Q: What does r2SCAN+U give for rhombohedral Cs6Fe9O16 [R32]?
A: The cell volume per atom is 18.0 Å3/atom.

Task: estimate the DFT-r2SCAN result for hexagonal zirconium nitride (ZrN) [P6_3/mmc] (ISPIN = 1).
Answer: cell volume per atom 12.3 Å3/atom
Experiment gives ZrN (Fm-3m) a volume of 11.99 Å³/atom (diffraction).